First-principles data

With DFT (PBEsol), we obtain for orthorhombic TiTaSi2 in Pmm2 a unit-cell edge length a of 3.510 Å, a unit cell dimension b of 3.774 Å, a unit-cell edge length c of 4.487 Å, a crystal density of 7.963 g/cc and a mean nearest-neighbour distance of 2.585 Å.
Calculations on rock salt CdO (at 12 GPa) with DFT (PBEsol) yield a unit-cell edge length a of 4.580 Å, a crystal density of 8.879 g/cc, a mean nearest-neighbour distance of 2.290 Å, a shortest Cd–X distance (X in the first shell) of 2.290 Å, a longest Cd bond length in the first coordination shell of 2.290 Å and a relative volume change of -6.671 %. Measurements on CdO (cubic, Fm-3m) at ambient pressure find a density of 8150 kg/m³ (298 K). Measurements on CdO (rock salt, Fm-3m) at ambient pressure find a = 4.72 Å (X-ray diffraction).
With r2SCAN meta-GGA, we obtain for LiMnVF6 in P42nm (-0.75% biaxial strain in the (110) plane) a unit-cell edge length a of 4.688 Å, a unit-cell edge length c of 9.295 Å, a crystal density of 3.687 g/cc, a mean nearest-neighbour distance of 1.966 Å, a shortest Li–X distance (X in the first shell) of 1.986 Å and a longest Li bond length in the first coordination shell of 2.070 Å. Measurements on unstrained LiMnVF6 (P42nm) find a = 4.735, c = 9.41 Å (293 K, diffraction). Measurements on unstrained LiMnVF6 (trigonal, LiMnGaF6 type, P321) find a density of 3.705 g/cm³ (X-ray density).
With DFT (PBEsol), we obtain for a sheet of TiMo2S6 a unit-cell edge length a of 3.185 Å, a unit cell dimension b of 16.76 Å, a mean nearest-neighbour distance of 2.381 Å and a z_max − z_min of the atomic positions of 3.358 Å.
Calculations on orthorhombic TaRuSi in Ima2 ((001) biaxial strain, ε = -1%) with r2SCAN meta-GGA yield a unit-cell edge length a of 7.190 Å, a unit cell dimension b of 11.04 Å, a unit-cell edge length c of 6.535 Å, a crystal density of 11.92 g/cc, a mean nearest-neighbour distance of 2.495 Å and a shortest Ta–X distance (X in the first shell) of 2.562 Å. Measurements on TaRuSi (orthorhombic TiFeSi type, Ima2) find a = 7.132, b = 11.292, c = 6.547 Å (300 K, powder XRD, on the paper's own axes).
With r2SCAN+rVV10, we obtain for AlBN2 in Pmm2 (at 3 GPa) a unit-cell edge length a of 2.739 Å, a unit cell dimension b of 5.912 Å, a unit-cell edge length c of 4.983 Å, a crystal density of 2.708 g/cc, a mean nearest-neighbour distance of 1.529 Å and a shortest N–X distance (X in the first shell) of 1.405 Å.
Calculations on monoclinic Ti3SnO8 in C2/m with DFT-LDA yield a unit-cell edge length a of 9.187 Å, a unit cell dimension b of 5.981 Å, a unit-cell edge length c of 4.616 Å, a crystal density of 5.111 g/cc, a mean nearest-neighbour distance of 1.944 Å and a conventional unit-cell parameter β of 90.03 degrees.
With DFT (PBE), we obtain for monoclinic WMo4As3P2 in Cm ((010) biaxial strain, ε = -2%) a unit-cell edge length a of 14.09 Å, a unit cell dimension b of 3.370 Å, a unit-cell edge length c of 6.497 Å, a crystal density of 9.251 g/cc, a mean nearest-neighbour distance of 2.464 Å and a shortest Mo–X distance (X in the first shell) of 2.427 Å.